First-principles data

B20 cobalt monosilicide, -3% (001) biaxial strain, out-of-plane dimension fixed / PET-MAD-S 1.6 (machine-learned potential) (remark: without LO-TO splitting) / highest zone-center phonon frequency 495 cm⁻¹ [measured: unstrained CoSi (P213): highest zone-centre phonon 420 cm⁻¹ (single crystal, infrared reflectivity)]
AlIn2P2As in P3m1, No. 156 / DFT-PBEsol / volume 24.5 Å³ per atom
LaReSbBi in I4/mmm / DFT-PBE / calculated band gap 0.00 eV
MoWS2Se2 in P-6m2, No. 187, -1% (0001) biaxial strain / GW (G0W0 from PBE) / calculated band gap 1.26 eV [measured: MoWS2Se2 (alloy, P63/mmc): optical gap 1.74 eV (nanostructure, UV-Vis absorbance)]
Ta5ZrC6 in P-3m1, No. 164, -3% (0001) biaxial strain, out-of-plane dimension fixed / DFT-PBEsol / calculated band gap 0.00 eV
RuCuHg2 in P4/mmm / BLYP / density of states within about 0.2 eV of the Fermi level 0.758 states/eV per atom / mean Fermi velocity 3.865 10⁵ m/s / spin polarisation near the Fermi level -46.46 % / largest spin moment on one atom 0.969 μB
Al2Ga6P7As in P3m1, No. 156, +0.75% (0001) biaxial strain / HSE06@PBE / calculated smallest direct gap 1.987 eV
ZrTe5, sheet, +2.25% biaxial strain in its plane / hybrid DFT (HSE06) (remark: doubtful: the step to a band edge, which was taken from another method's bands, may not hold here) / work function 4.59 eV
AlCoTi4N2 in P-6m2, No. 187, uniaxial strain ε = +3% along [0001] / DFT (r2SCAN) / volume 12.5 Å³ per atom
NiCoW2Si8 in P2/m, No. 10 / DFT-PBEsol / calculated band gap 0.00 eV
Ba2CoGa3 in Fmmm / DFT-PBE / formation energy -0.22 eV per atom
Al8Te3Se3S2 in Pm, No. 6 / PET-OMAD-S+D3(BJ) (machine-learned potential) / volume 24.6 Å³ per atom
Bi2ZnO6 in P4_2/mnm, No. 136, +2% (001) biaxial strain / DFT-PBE / energy relative to the unstrained cell 4.870 meV/atom / mean in-plane stress, positive in tension 3.111 GPa
NiCu5Al2 in R-3m / DFT-PBEsol / density of states within about 0.2 eV of the Fermi level 0.316 states/eV per atom
zinc-blende GaN in F-43m, +0.75% uniaxial strain along [001] / DFT (LDA) / mean electron effective mass 0.15 electron masses [measured: unstrained GaN (zincblende, F-43m): electron mass 0.15 m_e]
MgZnSSe in R3m / DFT-PBEsol / formation energy -1.03 eV per atom